{"formula": "SnGeBi4Se8", "case": "ultrathin sheet", "xc": "GLLB-SC", "orientationally averaged effective hole mass (harmonic average) [mₑ]": 0.583}
{"formula": "CoCrLi2P2", "sg": "P-4m2", "xc": "WC", "atomic volume [Å^3/atom]": 13.6}
{"formula": "SbSeS", "sg": "C2/m", "xc": "PBE+D3(BJ)", "mean first-shell distance at the Sb site [angstrom]": 2.929}
{"formula": "ordered Ge0.75Si0.25", "sg": "Cm", "xc": "GGA-PBEsol", "a [angstrom]": 17.30, "lattice parameter b [angstrom]": 3.975, "c-axis lattice parameter [angstrom]": 7.949, "theoretical density [g cm⁻³]": 4.606, "average nearest-neighbor distance [angstrom]": 2.417, "lattice parameter β (conventional cell) [degrees]": 103.3}
{"formula": "TiSO5", "sg": "Pnma", "case": "under biaxial strain of +0.8% in the (001) plane", "xc": "GGA-PBEsol", "calculated smallest valence-to-conduction band gap at the same k-point [eV]": 2.180}
{"formula": "B2 AlRu", "case": "at p = 2 GPa", "xc": "SCAN", "remark": "without LO-TO splitting", "ω_max(Γ) [cm-1]": 343}
{"formula": "Bi2Ba4PN", "sg": "Amm2", "xc": "LDA+SOC", "remark": "doubtful: it includes the strain energy of another functional's geometry", "enthalpy of formation [eV per atom]": -0.73}
{"formula": "VNbHf2N4", "sg": "C2/m", "case": "+0.8% uniaxial deformation along [010]", "xc": "SevenNet-l3i5 (machine-learned potential)", "energy difference ΔE with respect to the unstrained lattice [meV atom⁻¹]": 0.515, "uniaxial stress (tension positive) [GPa]": 1.916}
{"formula": "IrO2", "case": "ultrathin sheet, +0.5% equibiaxial in-plane strain", "xc": "MACE-MPA-0 (machine-learned potential)", "lowest zone-center optical phonon frequency (negative if imaginary) [cm-1]": 382.6}
{"formula": "cubic perovskite GeTiO3", "xc": "TPSS", "remark": "doubtful", "orientationally averaged effective hole mass (harmonic average) [mₑ]": 1.443}
{"formula": "Mn5O8", "sg": "C2/m", "case": "under biaxial strain of -1% in the (001) plane", "xc": "GGA-PBEsol", "remark": "doubtful: this method may have relaxed the cell to another structure than the given one", "maximum distance from Mn to its first-shell neighbors [angstrom]": 2.065, "perpendicular strain ε_⊥ along the (001) normal [%]": 0.782}
{"formula": "hexagonal close-packed Mo", "xc": "GGA-PBE", "atomic volume [Å^3/atom]": 16.1, "observed": "Mo (Im-3m): volume = 15.57 Å³/atom (diffraction)"}
{"formula": "Ni3Ge2", "sg": "P-6m2", "xc": "DFT-LDA", "remark": "doubtful: it includes the strain energy of another functional's geometry", "enthalpy of formation [eV per atom]": -0.33}
{"formula": "CdPbTe2", "sg": "Pmn21", "xc": "GGA-PBEsol", "remark": "doubtful: it includes the strain energy of another functional's geometry", "enthalpy of formation [eV per atom]": -0.26}
{"formula": "orthorhombic perovskite AlScO3", "case": "under biaxial strain of +1.5% in the (010) plane", "xc": "rigid-ion Morse (force field)", "atomic volume [Å^3/atom]": 9.6, "observed": "unstrained AlScO3 (Pnma): volume = 9.30 Å³/atom (diffraction)"}
{"formula": "MnPdPt2O6", "sg": "Cmmm", "xc": "r²SCAN", "largest local magnetic moment (spin contribution) [μ_B]": 4.510}
{"formula": "η2-CuAl", "case": "P-1 symmetry prior to optimization", "xc": "r²SCAN", "enthalpy of formation [eV per atom]": -0.24, "observed": "formation enthalpy = -9.5 kcal/mol (298 K)"}
{"formula": "Ga2In2P3Sb", "sg": "Cm", "xc": "GGA-PBE", "enthalpy of formation [eV per atom]": -0.21}
{"formula": "InAlTe3", "sg": "P63/mmc", "xc": "GGA-PBE", "remark": "doubtful", "DOS near E_F (about ±0.2 eV) [states/eV per atom]": 0.130}
{"formula": "Pd2MnSb", "sg": "P4/mmm", "case": "ordered P4/mmm structure with 67% unlike-atom pairs", "xc": "PET-OMat-S (machine-learned potential)", "configurational energy (Fm-3m ordering taken as zero) [meV atom⁻¹]": 39.28}
{"formula": "Nb2TaCN2", "sg": "C2", "case": "+3.6% biaxial strain parallel to (100), zero out-of-plane strain", "xc": "DFT-LDA", "energy difference ΔE with respect to the unstrained lattice [meV atom⁻¹]": 62.16, "average of the two in-plane principal stresses (tension taken as positive) [GPa]": 23.93}
{"formula": "Co2Fe3", "sg": "Fmmm", "case": "under biaxial strain of +1.5% in the (001) plane", "xc": "GGA-PBEsol", "maximum distance from Co to its first-shell neighbors [angstrom]": 2.450, "perpendicular strain ε_⊥ along the (001) normal [%]": -1.093}
{"formula": "LuScLa2O6", "sg": "Pm", "xc": "SevenNet-0 (machine-learned potential)", "shear modulus (VRH average) [GPa]": 41.34, "Young's modulus (Voigt–Reuss–Hill average) [GPa]": 112.4}
{"formula": "β′-MoO3", "sg": "P21/c", "case": "+1% biaxial strain in the (001) plane", "xc": "GGA-PBEsol", "calculated band-gap energy [eV]": 1.23, "observed": "unstrained MoO3 (Pnma): band gap = 2.9 eV"}